Calculated properties

scheelite-type AgO4Tc by r2SCAN (remark: without LO-TO splitting) → highest-frequency Γ mode without LO–TO splitting 896 cm^-1
Cs2KS10Sc3Zr2 in Cm by r2SCAN, of the electrons alone, at long wavelengths → birefringence 0.536, optical refractive index 2.290
Li2TiF6 in P42/mnm by r2SCAN → V/N 10.5 Å^3/atom; vs measured: volume 10.64 Å³/atom (diffraction)
B2CPd2Th in I4/mmm by PBEsol → ωln 20.5 meV, clean-limit London penetration depth 51 nm, clean-limit coherence length 33 nm, superconducting gap anisotropy on the Fermi surface 72 %, λ⟨ω²⟩ 987 meV²
HgP2Pb in I-42d by r2SCAN → V/N 27.0 Å^3/atom
Hf4Nb3Pt in Im-3m by r2SCAN → net spin moment 0.00 μB/atom
YScC in R3m by r2SCAN → formation energy -0.46 eV per atom
TlSbS2 in C2/c by r2SCAN → conduction-band effective mass 0.38 m_e